First-principles data

Calculations on TaRh (space group No. 166) with SCAN yield an electronic density of states near the Fermi level (within about 0.2 eV) of 1.190 states/eV per atom and an average Fermi velocity of 4.602 10⁵ m/s.
With MACE-MPA-0 (machine-learned potential), we obtain for Zr2NbSi2 (space group P4/mbm) (-1.2% uniaxial strain along [110]) a volume of 17.6 A^3/atom.
With PBEsol, we obtain for Mn₅FeC₂ (space group No. 31) (at 4 GPa) a volume of 8.7 A^3/atom.
Calculations on MgHg₅S₆ (space group No. 155) with PBEsol yield a ΔH_f of -0.35 eV atom⁻¹.
Calculations on Li₃YAs₂ (space group No. 164) (on the lattice of Li3AcAs2) with PBEsol yield a reciprocal of the direction-averaged inverse hole effective mass of 0.279 m_0.
Experiment gives CoPt (P4/mmm) an ordered moment of 1.7 μB (for Co, on a powder). With r2SCAN, we obtain for fct CoPt an electronic density of states near the Fermi level (within about 0.2 eV) of 0.754 states/eV per atom, an average Fermi velocity of 4.518 10⁵ m/s, a spin polarization near the Fermi level of -60.70 % and a largest local spin magnetic moment μ_spin of 2.164 μ_B.
With SCAN+rVV10, we obtain for Cd4MgSe5 (space group I-4) an effective mass of electrons of 0.12 m_0.
With PBEsol, we obtain for PbZrO₃ (space group No. 11) (+2.4% uniaxial strain along [010], other dimensions held) an energy relative to the unstrained structure of 4.063 meV/atom and a σ (uniaxial, tension positive) of 4.255 GPa.
Calculations on K2LiAgBr2Cl2 (space group Pmm2) with PBEsol (remark: without LO-TO splitting) yield a maximum zone-center phonon frequency (no LO-TO splitting) of 286 cm⁻¹.
With optB88-vdW, we obtain for CdI2-type HfS₂ a min. optical phonon freq. at Γ (imag. as negative) of 146.8 cm⁻¹.
Calculations on C2H10N2Se5 (space group P21212) with vdW-DF2 (remark: doubtful: it includes the strain energy of another functional's geometry) yield a ΔH_f of 0.04 eV atom⁻¹.
Calculations on KRuBi2O6 (space group R3) (-1.2% biaxial strain in the (0001) plane) with LDA yield a magnetization M of 0.05 μB per atom.